Calculated properties

Crystal  Space group  Functional  Average volume per atom [Å³/atom]  measured
lithium metaborate  #33  r2SCAN  7.2  LiBO2 (P21/c): volume 9.26 Å³/atom (diffraction)